Formula & Symmetry & System & experimental value & Method & Remark & Result \\
\hline
AgPt$_{5}$ & P4/mmm & - & - & r²SCAN+SOC & - & volume 15.6 Å³/atom \\
LiNaSO$_{4}$ & I$\bar{4}$ & - & - & MACE-MPA-0 (machine-learned potential) & without LO-TO splitting & highest zone-center phonon 1034 cm-1 \\
Ga$_{2}$N & R$\bar{3}$m & - & - & r²SCAN & - & density of states within about 0.2 eV of the Fermi level 0.179 states/eV per atom \\
MnCo$_{2}$CuN & P4/mmm & - & - & r²SCAN+rVV10 & - & volume 10.7 Å³/atom \\
ZnAl$_{2}$Se$_{4}$ & P$\bar{4}$2m & uniaxial strain ε = -0.75% along [110] & unstrained ZnAl2Se4 (I-4): volume = 23.58 Å³/atom (diffraction) & LDA & - & volume 22.6 Å³/atom \\
HfZn$_{3}$ & P4/mmm & - & - & HSE06 & - & volume 16.5 Å³/atom \\
K$_{2}$LuTlI$_{6}$ & R3 & - & - & PBEsol & - & hole mass (harmonic mean over directions) 1.229 m_e; shear modulus (Hill average) 3.80 GPa; Young's modulus (Hill average) 10.37 GPa; elastic constant C11 20.48 GPa; elastic constant C12 13.52 GPa \\
SrAuSi & P63/mmc & - & - & HSE06 & - & formation energy -0.61 eV/atom \\
SnGe$_{3}$S$_{2}$Se$_{6}$ & Pm & - & - & HSE06+D3(BJ) & - & calculated band gap 0.38 eV \\
MgB$_{2}$GeN$_{4}$ & I$\bar{4}$2m & +2.4% strain along [100], no Poisson relaxation & - & PBEsol & - & lowest optical phonon at the zone centre (negative if imaginary) 306.3 cm⁻¹; mean electronic relative permittivity 5.454; long-wavelength refractive index (mean over directions) 2.335 \\
ordered Si$_{0.5}$Ge$_{0.125}$Sn$_{0.375}$ & Cm & - & - & r²SCAN & - & volume 25.6 Å³/atom \\
ordered CdSe$_{0.125}$Te$_{0.875}$ & P$\bar{4}$2m & - & - & PBEsol & - & electron effective mass 0.05 m_e \\
CH$_{2}$N$_{4}$ & P1 & P = 2 GPa & - & rVV10 & - & lowest optical phonon at the zone centre (negative if imaginary) 141.7 cm⁻¹ \\
MgPdCuGe & F-43m & - & - & LDA & without LO-TO splitting & highest zone-center phonon 286 cm-1 \\
NaH$_{2}$N & P$\bar{4}$2$_{1}$m & -1% (001) biaxial strain & - & PBEsol+D3(BJ) & - & energy relative to the unstrained cell 0.384 meV/atom; mean in-plane stress, positive in tension -0.695 GPa \\
YScIn$_{2}$N$_{4}$ & C2/m & - & - & r²SCAN+D3(BJ)-ATM & - & formation energy -1.04 eV/atom \\
Cs2HfBr5I & I4mm & +2% uniaxial strain along [110], other dimensions held & - & r²SCAN & - & energy relative to the unstrained cell 0.765 meV/atom; uniaxial stress, positive in tension 0.312 GPa \\
TaIrRhZn & Imm2 & - & - & HSE06 & - & volume 14.6 Å³/atom \\
HgZn$_{3}$S$_{3}$Te & R3m & uniaxial strain ε = +0.8% along [1$\bar{1}$00] & - & HSE06 & - & calculated band gap 0.00 eV \\
BaNiF$_{6}$ & R$\bar{3}$ & - & - & DD-RSH-CAM & - & calculated band gap 7.78 eV \\
In$_{3}$BN$_{3}$P & P3m1 & +2% (11$\bar{2}$0) biaxial strain & - & PBEsol & - & lowest optical phonon at the zone centre (negative if imaginary) 58.95 cm⁻¹ \\
SrZnCdF$_{6}$ & P312 & +2% (0001) biaxial strain & - & mBEEF & - & volume 15.8 Å³/atom \\
InTe & P$\bar{6}$m2 & - & InTe (I4/mcm): band gap = 0.22 eV (polycrystal, optical absorption) & r²SCANh & - & calculated band gap 1.16 eV \\
Al$_{2}$In$_{3}$NAs$_{4}$ & Cm & - & - & r²SCAN & - & volume 23.0 Å³/atom \\
hexagonal TiB$_{2}$ & - & -1.2% (10$\bar{1}$0) biaxial strain & unstrained TiB2 (P6/mmm): volume = 8.55 Å³/atom (diffraction) & r²SCAN-L & - & volume 8.4 Å³/atom \\
CaInAlCl$_{2}$F$_{4}$ & C2 & - & - & HSE06 & - & hole mass (harmonic mean over directions) 1.216 m_e; energy of mixing from CaInAlF6 and CaInAlCl6 in the P312 structure -23.17 meV/atom \\
CaSnF$_{6}$ & P312 & - & - & r²SCAN & - & static dielectric constant 5.3 \\
YFe$_{2}$Ga$_{2}$C & P4/mmm & - & - & SOGGA & without LO-TO splitting & highest zone-center phonon 584 cm-1 \\
Zn4Pb2Se4TeS & Cm & - & - & rMS-RPBEl & - & hole mass (harmonic mean over directions) 0.861 m_e \\
ScAgIn$_{2}$ & Fm$\bar{3}$m & - & - & HSE03 & - & bulk modulus 65 GPa \\
BaSrZn$_{2}$SiSn & P3m1 & - & - & WC & - & calculated band gap 0.00 eV \\
Ge$_{5}$Si$_{2}$C & P3m1 & uniaxial strain ε = +0.75% along [11$\bar{2}$0] & - & TASK & - & density of states within about 0.2 eV of the Fermi level 0.053 states/eV per atom \\